Simulation summary

[r2SCAN] zinc-blende CdO: Voigt–Reuss–Hill shear modulus = 15.47 GPa, Young's modulus E in the Hill approximation = 44.29 GPa, elastic stiffness coefficient c11 = 116.2 GPa, elastic stiffness coefficient c12 = 104.1 GPa, elastic stiffness coefficient c44 = 28.45 GPa, Poisson's ratio (Hill) = 0.432
[PBEsol] Sr2MnFeO6 (strontium manganese iron oxide) (#123): elastic stiffness coefficient c13 = 104.2 GPa, elastic stiffness coefficient c33 = 293.2 GPa, elastic stiffness coefficient c44 = 112.7 GPa, maximum spin magnetic moment on a single atom = 2.791 μB, Poisson's ratio (Hill) = 0.238, polycrystalline longitudinal sound velocity = 7.314 km s⁻¹
[PBEsol] AlGa3SbPAs2 (#6), under biaxial strain of -1.5% in the (001) plane: CBM effective mass = 0.11 m₀
[PBEsol] Si4C (C2/m), at 9 GPa: theoretical Eg = 0.00 eV; vs measured: Si0.8C0.2 (alloy, amorphous): band gap 2.0 eV (film, plasma-deposited from SiH4 and C2H4)
[rev-vdW-DF2] MgSnO2 (P4/nmm): mean atomic volume = 17.4 Å³ per atom
[MACE-MPA-0 (machine-learned potential)] rutile NiF2 (P42/mnm), +1.6% biaxial strain in the (001) plane, other dimensions held: strain energy per atom = 3.610 meV per atom, average in-plane stress (tensile positive) = 3.191 GPa
[MACE-MPA-0 (machine-learned potential)] SrCuHfO4 (strontium copper hafnium oxide) (#107) (remark: without LO-TO splitting): ω_max(Γ) = 633 cm-1
[PET-MAD-S 1.6 (machine-learned potential)] MgP2SnS6, two-dimensional crystal, isotropic in-plane strain of -0.8%: strain energy per atom = 1.002 meV per atom, average in-plane stress σ2D (+ tensile, − compressive) = -0.564 N/m
[optB88-vdW] 2H-InAs: mean atomic volume = 29.5 Å³ per atom; vs measured: InAs (F-43m): volume 27.79 Å³/atom (diffraction)
[PBEsol] Sc3InN4 (R-3m), -3% biaxial strain in the (0001) plane: cell length a = 3.111 Å, unit-cell edge length c = 31.58 Å, mass per unit volume = 5.755 g/cm^3, mean nearest-neighbour (NN) spacing = 2.213 Å, minimum distance from In to its nearest neighbors = 2.274 Å, maximum first-shell bond length around indium = 2.274 Å
[PET-MAD-S 1.6 (machine-learned potential)] bcc Mg: Voigt–Reuss–Hill shear modulus = 16.66 GPa, Young's modulus E in the Hill approximation = 43.51 GPa; vs measured: Mg (hcp, P63/mmc): shear modulus 16.6 GPa, Young's modulus 44 GPa
[TPSS] TiNbVN3 (Imm2): total magnetic moment per atom = 0.16 μ_B/atom
[GFN1-xTB (tight binding)] ordered Si0.5Sn0.5 (#166): mean atomic volume = 27.3 Å³ per atom
[MS2] HfS2, sheet, +0.75% biaxial strain in its plane: CBM depth below vacuum = 5.09 eV
[Stillinger-Weber (force field)] Zn3CdS2Se2 (#160), under biaxial strain of +2.4% in the (11-20) plane: strain energy per atom = 10.03 meV per atom, average in-plane stress (tensile positive) = 2.890 GPa
[MACE-MPA-0 (machine-learned potential)] ordered Ta0.5Nb0.5N (#25), at 1.5 GPa: mean atomic volume = 10.9 Å³ per atom